Calculated properties

When SrMgAg$_4$Sn$_2$ [R$\bar{3}$m] is calculated with DFT (r2SCAN), the volume is 22.4 Å³/atom.

We ran DFT (LDA) on HfWN2 [P-6] (+0.8% biaxial strain in the (10-10) plane) and found that its volume is 11.3 Å³/atom.

We ran hybrid DFT (HSE06) on NaBaCdAs [P4/nmm] and found that its volume is 30.9 Å³/atom.

When NbW$_3$S$_4$Se$_4$ [P$\bar{6}$m2] (-1% (0001) biaxial strain) is calculated with r2SCAN+D3(BJ), the volume is 19.2 Å³/atom.

When cadmium germanium nitride [I$\bar{4}$2d] is calculated with DFT (PBEsol), the volume is 13.0 Å³/atom.

When tetragonal molybdenum monoboride (P = 4 GPa) is calculated with SCAN+rVV10, the volume is 10.1 Å³/atom. In the lab, MoB (I41/amd) at ambient pressure shows a volume of 10.23 Å³/atom (diffraction).

We ran PET-MAD-S 1.6 (machine-learned potential) on cubic tin telluride and found that its volume is 32.6 Å³/atom. When it is measured, the volume is 31.55 Å³/atom (diffraction).

We ran rigid-ion Morse (force field) on magnesium orthotitanate [P$\bar{3}$m1] and found that its volume is 11.8 Å³/atom.

When CuBS2 [I-42d] (+0.8% biaxial strain in the (100) plane) is calculated with hybrid DFT (HSE06), the volume is 14.2 Å³/atom.

We ran DFT (r2SCAN) on Ti6RuTeSe [P-62c] and found that its volume is 17.0 Å³/atom.

When ScGaMgO4 [R3m] is calculated with DFT (LDA), the volume is 11.0 Å³/atom.

When Sc2TaMn3 [P4/mmm] is calculated with DFT (PBEsol), the volume is 15.1 Å³/atom.